{"compound": "MgIrO4", "space_group": "Cmmm", "method": "r²SCAN", "volume [Å³ per atom]": 10.8}
{"compound": "K2NiF4-type Ba2O4Ru", "method": "r²SCAN", "volume [Å³ per atom]": 15.3}
{"compound": "BaO6PbSi2", "space_group": "P21", "method": "r²SCAN", "volume [Å³ per atom]": 15.9, "experiment": "BaO6PbSi2 (Cmcm): volume = 15.51 Å³/atom (296 K, diffraction)"}
{"compound": "Fe4Ni", "space_group": "Fmmm", "method": "r²SCAN", "volume [Å³ per atom]": 11.5}
{"compound": "Mn2NPY", "space_group": "Cmcm", "method": "r²SCAN", "volume [Å³ per atom]": 13.9}
{"compound": "Heusler GeMnRh2", "space_group": "Fm-3m", "method": "r²SCAN", "volume [Å³ per atom]": 13.8}
{"compound": "Ba6IrO2", "space_group": "C2/c", "method": "r²SCAN", "volume [Å³ per atom]": 44.3}
{"compound": "GaMg2O6Sb", "space_group": "R3", "method": "HSEsol", "volume [Å³ per atom]": 10.3}